First-principles data

Formula; Symmetry; System; lab value; Functional; Volume [Å³/atom]
BHfNNb; R3m; -; -; HSE12; 11.9
Ca2RhAgGa; Imm2; -; -; GGA-PBEsol; 21.5
ordered In₀.₂Ga₀.₈P₀.₄As₀.₆; R3m; +2.4% biaxial strain in the (0001) plane; -; HSE; 23.8
LaPtSn; P6̄m2; -1.2% biaxial strain in the (11-20) plane; unstrained LaPtSn (Pnma): volume 23.63 Å³/atom (diffraction); HSE; 24.6
palmierite-type strontium orthovanadate; -; -; volume 14.10 Å³/atom (diffraction); revPBE0; 14.4
chalcostibite copper antimony disulfide; -; -1.6% uniaxial strain along [010]; unstrained CuSbS2 (Pnma): volume 20.69 Å³/atom (diffraction); HSE; 20.9
Au₂MgY; P4/mmm; -; -; GGA-PBEsol; 19.9
HfSSe; P3m1; 3 + 3 superlattice; -; PET-OMAD-S+D3(BJ) (machine-learned potential); 21.3
ordered K₀.₅Na₀.₅NbO₃; Pm; -0.75% biaxial strain in the (001) plane; -; GGA-PBEsol; 12.5
As₄BeGe₂Mg; I4̄2m; -; -; rVV10; 23.4
černýite (copper cadmium tin sulfide); -; -; -; PET-MAD-S 1.6 (machine-learned potential); 21.2
Sc6Sb2PS3; C2/m; -; -; PET-OMAD-S (machine-learned potential); 19.7
Ga₃GeMg₆Si₂; C2; -2.4% biaxial strain in the (001) plane; -; HSE; 19.0
Ga₂InP₂Sb; Imm2; -; -; B3LYP; 25.9
silicon carbide (SiC); Pnnm; at 3 GPa; SiC (R3m) at ambient pressure: volume 10.33 Å³/atom (diffraction); PET-OMAD-S (machine-learned potential); 10.6
In₃Ti₄; P6/mmm; -; -; SCAN; 18.7